| formula | symmetry | system | functional | remark | result | measured |
|---|---|---|---|---|---|---|
| half-Heusler BiGdPd | - | - | r2SCAN+D4 | - | formation energy from the elements -1.02 eV per atom | - |
| orthorhombic BaCuO$_{5}$Yb$_{2}$ | Pnma | - | revPBE | - | length of lattice vector a 12.227 angstrom; lattice parameter b 5.677 angstrom; lattice parameter c 7.348 angstrom | a = 12.065, b = 5.615, c = 7.057 Å (diffraction, on the paper's own axes) |
| orthorhombic Cs$_{2}$Sb | Pnma | r2SCAN+rVV10 optimized structure | DD-r2SCANH with spin-orbit coupling | - | calculated E$_{g}$^dir 1.26 eV | - |
| wurtzite indium mononitride | P6$_{3}$mc | - | MS2 | without LO-TO splitting | top zone-centre optical mode 564 cm-1 | InN (F-43m): highest zone-centre phonon = 457 cm⁻¹ (film, Raman scattering) |